We ran revTPSS on hexagonal close-packed aluminum and found that its atomic volume is 16.2 Å³/atom. As measured, Al (Fm-3m) has a volume of 16.41 Å³/atom (diffraction).

We ran PW91 on bcc silver and found that its atomic volume is 18.1 Å³/atom. In the lab, Ag (Fm-3m) shows a volume of 17.05 Å³/atom (293 K, diffraction).